Calculated properties

## Li₂Pd₃SC₈ in R-3m, rhombohedral
PBE results
crystallographic density D_x: 3.321 g/cm^3
mean nearest-neighbour (NN) spacing: 1.870 Å
unit-cell parameter a: 5.863 Å
c: 23.25 Å
mean first-shell distance at the C site: 1.909 Å

## Sc₂Cr₃Co₉As₇ in P-6, hexagonal
PBE results
magnetic moment: 0.19 μ_B/atom

## YTiO3 in Pm-3m
MACE-MPA-0 (machine-learned potential) results
G_VRH: 81.77 GPa
Young's modulus (Voigt–Reuss–Hill average): 217.6 GPa
c11: 375.8 GPa
c12: 133.5 GPa
c44: 62.56 GPa
VRH Poisson's ratio: 0.331

## AuO₂ in Fmmm, orthorhombic, (001)-plane biaxial strain: +3%
LDA results
DOS near E_F (about ±0.2 eV): 0.904 states/eV per atom
Fermi velocity averaged over the Fermi surface: 2.483 10⁵ m/s
strain energy per atom: 16.34 meV per atom
mean in-plane normal stress in the tension-positive convention: 5.987 GPa

## MgZnSn₄O₁₀ in Amm2, orthorhombic
rigid-ion Morse (force field) results
remark: without LO-TO splitting
highest Γ-point phonon frequency: 834 cm^-1

## FeCoPt₂ in Fm-3m, cubic
EAM (force field) results
remark: not the ground state
G_VRH: 55.56 GPa
Young's modulus (Voigt–Reuss–Hill average): 154.8 GPa
c11: 270.3 GPa
c12: 225.0 GPa
c44: 99.73 GPa
VRH Poisson's ratio: 0.393

## NaZnO₄ in P2/m, monoclinic, uniaxial [010] strain of +1.5%
PBEsol results
V/N: 10.8 Å³/atom

## CaZnO₂ in P-4m2, tetragonal
optB88-vdW results
lowest ω_opt(Γ) (< 0 if imaginary): 185.5 cm^-1

## ordered Sc₀.₅Al₀.₅N in R-3m, rhombohedral
PBE results
conduction-band effective mass: 0.36 mₑ

## B2 NiAl in Pm-3m, cubic, at 1.5 GPa
LDA results
V/N: 11.3 Å³/atom
experimental value: NiAl (Pm-3m) at ambient pressure: volume 11.96 Å³/atom (diffraction)

## Cs3La3Si2I4 in Cc
PET-MAD-S 1.6 (machine-learned potential) results
V/N: 44.1 Å³/atom

## ordered Mg₀.₅Zn₀.₅O in R3m, rhombohedral, (0001)-plane biaxial strain: +2.4%
PBE results
computed E_g^dir: 1.661 eV
experimental value: Mg0.5Zn0.5O (alloy, P63mc): band gap 4.5 eV (film)

## α-Si3N4 in P31c, -0.5% biaxial strain in the (0001) plane
PBE results
out-of-plane strain ε_⊥ for the (0001) orientation: 0.302 %

## GaAl₃P₂As₂ in Pm, monoclinic, uniaxial [001] strain of +0.8%
PBEsol results
computed band gap: 1.18 eV

## TaSnS₃Se, ultrathin sheet
PBEsol results
DOS near E_F (about ±0.2 eV): 0.381 states/eV per atom

## Be₂Cd₃S₄Te in I-4m2, tetragonal
WC results
computed E_g^dir: 0.715 eV